First-principles data

Q: What does HSE06 hybrid DFT give for portlandite (CaH2O2)?
A: The unit-cell parameter a is 3.596 angstrom and the lattice parameter c is 4.983 angstrom.
In the lab, it shows a = 3.592, c = 4.921 Å (trigonal portlandite, powder XRD).

Task: estimate the r²SCAN0 result for ClF6Na3Sn2 (space group R-3c, no. 167) (at the r2SCAN geometry).
Answer: calculated minimum direct energy gap 5.44 eV

Q: What does G0W0@HSE06 give for CsSmGeSe4 (space group P212121) (on the r2SCAN+rVV10 structure) (remark: 4f levels left out)?
A: The calculated minimum direct energy gap is 3.43 eV.
Experiment gives it a band gap of 2.2 eV.

Task: estimate the revPBE result for the strontium chromium oxide Sr3Cr2O8 (space group R-3m, no. 166).
Answer: Cr spin moment 0.74 μ_B

Q: What does G0W0@r²SCAN, plus r²SCAN's shift by spin-orbit coupling give for Bi2I4O13 (space group P212121, no. 19) (at the r2SCAN geometry)?
A: The calculated bandgap energy is 4.64 eV.

Q: What does B3LYP give for B2 HfRu (space group Pm-3m, no. 221)?
A: The volume is 17.4 Å^3/atom.
Experiment gives it a volume of 16.90 Å³/atom (diffraction).

Task: estimate the HSEsol result for beta-AuTi3.
Answer: magnetic moment 0.02 μB per atom

Q: What does PBE+D3 give for Pb (space group Fm-3m, no. 225)?
A: The unit-cell parameter a is 4.960 angstrom.
Measurements on it find a = 4.95 Å (298 K, bulk).

Task: estimate the PBE+D3 result for cubic Laves phase Al2Lu.
Answer: ΔHf -0.50 eV atom⁻¹

Q: What does B3LYP give for skutterudite IrSb3 (at the r2SCAN geometry)?
A: The calculated minimum direct energy gap is 0.87 eV.

Q: What does G0W0@r²SCAN, plus r²SCAN's shift by spin-orbit coupling give for demicheleite-(Br) (BiBrS) (structure from r2SCAN with the rVV10 vdW correction)?
A: The calculated minimum direct energy gap is 2.30 eV.
As measured, BiBrS (Pnma) has a smallest direct gap of 2.03 eV (film, photothermal deflection spectroscopy).

Q: What does r2SCAN meta-GGA give for ClOTi (space group Pmmn, no. 59)?
A: The unit-cell parameter a is 3.377 angstrom, the b is 3.769 angstrom and the lattice parameter c is 8.314 angstrom.
Measurements on it find a = 3.365 Å (short in-plane axis, on the paper's own axes).

Q: What does DFT (PBEsol) give for FeCr2O4 (space group Fd-3m)?
A: The unit-cell parameter a is 8.258 angstrom.
Experiment gives it a = 8.393 Å (spinel).

Q: What does HSE06 hybrid DFT give for hessite (Ag2Te)?
A: The volume is 23.3 Å^3/atom.
Experimentally, it has a volume of 22.58 Å³/atom (295 K, diffraction).

Q: What does r2SCAN meta-GGA give for antifluorite BBe2?
A: The unit-cell parameter a is 4.575 angstrom.
In experiments on it, a = 4.67 Å (cubic).

Task: estimate the r²SCAN, corrected for spin-orbit coupling result for alpha-IrV.
Answer: ΔHf -0.60 eV atom⁻¹